Rh3Ag2Sb in P-3m1 by HSE12s+SOC → average DOS within approximately ±0.2 eV of the Fermi level 0.527 states/eV per atom
Co3Ni in Pm-3m, at 6 GPa by GGA-PBEsol → average DOS within approximately ±0.2 eV of the Fermi level 1.064 states/eV per atom, spin polarization near EF -71.66 %, maximum spin magnetic moment on a single atom 1.629 μB
Sr2O5I in C2 by GGA-PBEsol → average DOS within approximately ±0.2 eV of the Fermi level 0.398 states/eV per atom
Ti2Se in P63/mmc by LDA → average DOS within approximately ±0.2 eV of the Fermi level 0.606 states/eV per atom
SrMg in Pm-3m by r²SCAN+D3(BJ)+SOC → average DOS within approximately ±0.2 eV of the Fermi level 0.866 states/eV per atom, average Fermi velocity 5.180 10⁵ m/s
BaCu4P2 in R-3m by HSE → average DOS within approximately ±0.2 eV of the Fermi level 0.121 states/eV per atom
B19 TiAu martensite by MS-B86bl → average DOS within approximately ±0.2 eV of the Fermi level 0.788 states/eV per atom, average Fermi velocity 3.454 10⁵ m/s, spin polarization near EF 12.82 %, maximum spin magnetic moment on a single atom 0.838 μB [experimental value: ordered moment = 0.15 μB (orthorhombic Pmma, for Ti, neutron diffraction)]
Ti2Mo in P4/mmm by r²SCAN → average DOS within approximately ±0.2 eV of the Fermi level 1.644 states/eV per atom, polarization-averaged intraband plasma energy 5.032 eV, basal-plane Drude plasma energy ħω_p 5.620 eV, c-axis unscreened plasma energy 3.575 eV, bulk resistivity × MFP, directional mean 6.511 10⁻¹⁶ Ω m², product of resistivity and electron mean free path in the ab plane 5.155 10⁻¹⁶ Ω m²
WC-type NbN in P-6m2, +2.4% shear strain between [11-20] and [0001] by SOGGA → average DOS within approximately ±0.2 eV of the Fermi level 0.125 states/eV per atom, strain energy 4.592 meV per atom, shearing stress 5.790 GPa
TiWN in Imma by GGA-PBEsol → average DOS within approximately ±0.2 eV of the Fermi level 0.512 states/eV per atom, Hill-averaged shear modulus GH 131.0 GPa, Young's modulus (Voigt–Reuss–Hill average) 338.8 GPa, polarization-averaged intraband plasma energy 4.163 eV, bulk resistivity × MFP, directional mean 12.13 10⁻¹⁶ Ω m², polycrystalline Poisson's ratio ν (Hill average) 0.293
BaRuAs in P4/nmm, +1% equibiaxial strain in (001) by LDA+SOC → average DOS within approximately ±0.2 eV of the Fermi level 0.679 states/eV per atom
RhCu5 in R32 by r²SCAN → average DOS within approximately ±0.2 eV of the Fermi level 0.430 states/eV per atom, polarization-averaged intraband plasma energy 4.865 eV, basal-plane Drude plasma energy ħω_p 5.007 eV, c-axis unscreened plasma energy 4.570 eV, bulk resistivity × MFP, directional mean 10.80 10⁻¹⁶ Ω m², product of resistivity and electron mean free path in the ab plane 10.52 10⁻¹⁶ Ω m²
ZrMoN in P4/nmm, -1% [110] uniaxial strain by HSE → average DOS within approximately ±0.2 eV of the Fermi level 0.316 states/eV per atom
NbNi6Ga in P-6m2 by SCAN+rVV10 → average DOS within approximately ±0.2 eV of the Fermi level 0.458 states/eV per atom
CoAuIn in Imma by r²SCAN → average DOS within approximately ±0.2 eV of the Fermi level 0.801 states/eV per atom, Hill-averaged shear modulus GH 55.14 GPa, Young's modulus (Voigt–Reuss–Hill average) 143.9 GPa, polycrystalline Poisson's ratio ν (Hill average) 0.305, longitudinal sound speed in the polycrystalline material 4.163 km s⁻¹, isotropic aggregate VS 2.204 km s⁻¹
Rh3Al in Pm-3m, on the lattice of Rh3Ga by MS0 → average DOS within approximately ±0.2 eV of the Fermi level 0.836 states/eV per atom, average Fermi velocity 3.614 10⁵ m/s
Co3Si in Pm-3m by SCAN → average DOS within approximately ±0.2 eV of the Fermi level 0.609 states/eV per atom, average Fermi velocity 3.410 10⁵ m/s, spin polarization near EF -23.12 %, maximum spin magnetic moment on a single atom 1.570 μB
Mo5Pt3 in Cmmm, on the lattice of Nb5Pt3 by r²SCAN+SOC → average DOS within approximately ±0.2 eV of the Fermi level 0.931 states/eV per atom
HfWNbC3 in I4mm by r²SCAN+D3(BJ)+SOC → average DOS within approximately ±0.2 eV of the Fermi level 0.367 states/eV per atom
In4Bi in P-3m1 by HISS → average DOS within approximately ±0.2 eV of the Fermi level 0.365 states/eV per atom
Fr2ZnF5 in P4/mmm by TM (remark: doubtful: the average over energy may be far from the value at the Fermi level itself, and can even change the other way) → average DOS within approximately ±0.2 eV of the Fermi level 0.891 states/eV per atom
Ag2In in Cmcm, -1.5% biaxial strain in the (001) plane by v2-sregTM → average DOS within approximately ±0.2 eV of the Fermi level 0.289 states/eV per atom
CdSnZn2Te4 in C2/m by AM05 → average DOS within approximately ±0.2 eV of the Fermi level 0.172 states/eV per atom
half-Heusler MnCoTe, ε = +3% along [111], all other strain components zero by r²SCAN → average DOS within approximately ±0.2 eV of the Fermi level 0.464 states/eV per atom, average Fermi velocity 4.316 10⁵ m/s, spin polarization near EF 94.49 %, maximum spin magnetic moment on a single atom 3.916 μB, strain energy 8.136 meV per atom, tension-positive uniaxial stress 4.989 GPa
ScTiFe4 in F-43m by LDA (remark: doubtful) → average DOS within approximately ±0.2 eV of the Fermi level 0.949 states/eV per atom, spin polarization near EF 13.79 %, maximum spin magnetic moment on a single atom 1.704 μB
NbPt2Al3 in P4/mmm by TM → average DOS within approximately ±0.2 eV of the Fermi level 0.426 states/eV per atom
NiCu2Al in P4/mmm, lattice fixed to that of TiCu2Al by LAK → average DOS within approximately ±0.2 eV of the Fermi level 0.481 states/eV per atom, average Fermi velocity 5.355 10⁵ m/s, maximum spin magnetic moment on a single atom 0.000 μB
TaMoAu2 in Pmmm by GGA-PBEsol → average DOS within approximately ±0.2 eV of the Fermi level 0.881 states/eV per atom, average Fermi velocity 4.317 10⁵ m/s, Hill-averaged shear modulus GH 79.57 GPa, Young's modulus (Voigt–Reuss–Hill average) 213.9 GPa, polarization-averaged intraband plasma energy 6.120 eV, bulk resistivity × MFP, directional mean 7.265 10⁻¹⁶ Ω m²
LaTi2Ir2 in I4/mmm by TM → average DOS within approximately ±0.2 eV of the Fermi level 0.990 states/eV per atom
Co2NiSn2 in R3m by optPBE-vdW → average DOS within approximately ±0.2 eV of the Fermi level 0.759 states/eV per atom
MnP-type PdSi, -3% equibiaxial strain in (001) by HSE → average DOS within approximately ±0.2 eV of the Fermi level 0.235 states/eV per atom, strain energy 19.30 meV per atom, direction-averaged in-plane stress σip (positive for tension) -7.095 GPa
Si3C in P63mc by HSE → average DOS within approximately ±0.2 eV of the Fermi level 0.097 states/eV per atom